formula  space group  theory  remark  result  experiment
AgNbO3  Pbcm  rev-vdW-DF2  -  unit-cell edge length a 5.570 angstrom; cell parameter along the b axis 5.644 angstrom; cell parameter along the c axis 15.622 angstrom  a = 5.547, b = 5.604, c = 15.642 Å (polycrystal, 295 K, on the paper's own axes)
Pb2(VO)3(SeO3)5  Pnma  revPBE  it relaxed far from the starting structure  spin magnetic moment of V 0.67 μ_B  -